DFT results

Calculations on NiAs-type PtSn (P63/mmc) with LDA+SOC yield a density of states at the Fermi level of 0.369 states/eV per atom and a mean Fermi velocity of 9.688 10⁵ m/s.
Measurements on unstrained Si3N4 (P31c) find an optical gap of 5.6 eV (powder, diffuse reflectance edge). Calculations on alpha-Si3N4 (P31c) (+4.5% shear strain between [1-100] and [0001]) with HSE06@PBE yield a computed band gap of 5.98 eV.
As measured, unstrained C (diamond, Fd-3m) has a band gap of 5.5 eV (298 K). Calculations on C (Fd-3m) (+1.5% biaxial strain in the (111) plane) with GW (G₀W₀@PBE) yield a computed band gap of 5.29 eV.
Calculations on TiSiO4 (Cmmm) with PBEsol yield a mean electron effective mass of 0.83 electron masses.